First-principles data

Q: What does DFT-r2SCAN give for a neutral Ru monovacancy in rhombohedral RuPdSi4 (No. 166) (24-atom cell, from the pure elements) (remark: doubtful: it includes the strain energy of another functional's geometry)?
A: The defect formation energy is 2.3 eV.

Task: estimate the DFT-PBE result for a (10-10)-oriented trigonal Ta2TiC3 surface (No. 164) (10.8 Å film).
Answer: average DOS within approximately ±0.2 eV of the Fermi level 0.308 states/eV per atom

Task: estimate the DFT-PBE result for cubic InN (No. 216).
Answer: atomic volume 16 Å³/atom
As measured, InN (P63mc) has a volume of 15.39 Å³/atom (diffraction).

Q: What does MACE-MPA-0 (machine-learned potential) give for tetragonal Ta2SiC (No. 123)?
A: The atomic volume is 14 Å³/atom.

Task: estimate the DFT-PBE result for a neutral Pb monovacancy (site 3 of 3) in tetragonal Pb3ZrTi2O9 (No. 99) (30-atom cell) (remark: doubtful: the moment doesn't fit the electron count, so bands are partly filled on this k-mesh).
Answer: net μ_spin per cell 0.905 Bohr magnetons and largest atomic spin magnetic moment 0.117 Bohr magnetons

Q: What does PBE+D3(BJ) give for triclinic ordered AsSbSe0.5STe1.5 (No. 2)?
A: The Se–neighbour distance averaged over the 3 closest atoms is 2.754 angstrom.

Q: What does DFT-PBE give for Sn-site Bi in C15b Laves phase MgCu4Sn (1 in 4)?
A: The length of lattice vector a is 7.133 angstrom, the mean dopant–neighbour distance over the 16 closest atoms is 3.033 angstrom and the change in cell volume per atom is 1.650 %.

Task: estimate the DFT (LDA) result for N-site Se (next to 4 Hf and 2 Zr) in triclinic ordered Hf1.5Zr1.5CN (No. 1) (1 in 6) (remark: doubtful).
Answer: energy of substitution 3.6 eV

Task: estimate the DFT (LDA) result for CaZrO3 (P3m1).
Answer: B0 158 GPa
Experimentally, CaZrO3 (Pnma) has a bulk modulus of 154 GPa (high-pressure diffraction).

Q: What does DFT-PBEsol give for rhombohedral PdGa2Al2Ge (No. 160)?
A: The length of lattice vector a is 4.289 angstrom, the lattice parameter c is 20.58 angstrom, the mass density is 5.658 g/cm3, the mean nearest-neighbor separation is 2.529 angstrom and the minimum atomic pair distance r_min is 2.445 angstrom.

Task: estimate the PBE+rVV10L result for a sheet of GeBiSbTe4 (Cm) (1 layer).
Answer: computed min. direct gap 0.569 eV
Experiment gives bulk GeBiSbTe4 (trigonal, R-3m) a band gap of 0.2 eV.

Q: What does revPBE give for a neutral P vacancy (next to 4 Al) in GaAl4P5 (I-4) (30-atom cell)?
A: The net μ_spin per cell is 1 Bohr magnetons and the largest atomic spin magnetic moment is 0.044 Bohr magnetons.

Q: What does DFT-r2SCAN give for CsCl-type CsBr (No. 221)?
A: The atomic volume is 40 Å³/atom.

Q: What does DFT-PBEsol give for monoclinic Hf2CoNi3Si4 (No. 8)?
A: The average DOS within approximately ±0.4 eV of the Fermi level is 0.616 states/eV per atom.

Q: What does DFT-PBEsol give for a neutral Ge monovacancy (site 4 of 4) in monoclinic Ge2SiN4 (No. 6) (28-atom cell)?
A: The computed largest Eg near the Fermi energy is 2.011 eV and the computed occupied-unoccupied gap is 0.000 eV.

Q: What does revPBE give for orthorhombic Y3NbO7 (No. 63) (remark: doubtful: it includes the strain energy of another functional's geometry)?
A: The enthalpy of formation is -3.2 eV atom⁻¹.

Task: estimate the DFT-PBE result for alpha-Ga2O3 (No. 167).
Answer: atomic volume 10 Å³/atom
Experimentally, Ga2O3 (C2/m) has a volume of 10.44 Å³/atom (273 K, diffraction).

Q: What does DFT-PBE give for rhombohedral TaSiC2 (No. 160)?
A: The atomic volume is 12 Å³/atom.

Task: estimate the HSE06@PBE result for an atomically thin sheet of orthorhombic ordered W0.5Mo0.5Se2 (No. 51) (3 layers).
Answer: computed min. direct gap 1.668 eV
When bulk W0.5Mo0.5Se2 (alloy, P63/mmc) is measured, the smallest direct gap is 1.6 eV (80 K, reflectance).

Task: estimate the DFT-PBE result for Mn-site Cu in thortveitite-type Mn2V2O7 (1 in 6).
Answer: net μ_spin per cell 24 Bohr magnetons and largest atomic spin magnetic moment 4.227 Bohr magnetons

Task: estimate the SevenNet-l3i5 (machine-learned potential) result for tetragonal KO4Br (No. 88) (remark: without LO-TO splitting).
Answer: top zone-centre optical mode 856 cm^-1

Task: estimate the DFT (LDA) result for orthorhombic ordered Mg0.75Zn0.25S0.75Te0.25 (No. 38).
Answer: enthalpy of formation -1.1 eV atom⁻¹

Q: What does DFT-r2SCAN give for a (11-20)-oriented CuPt-ordered Ga0.5Al0.5As surface (18.0 Å film)?
A: The VBM depth below vacuum is 5.4 eV.

Q: What does DFT-PBEsol give for tetragonal MoO3 (No. 129)?
A: The B0 is 129 GPa.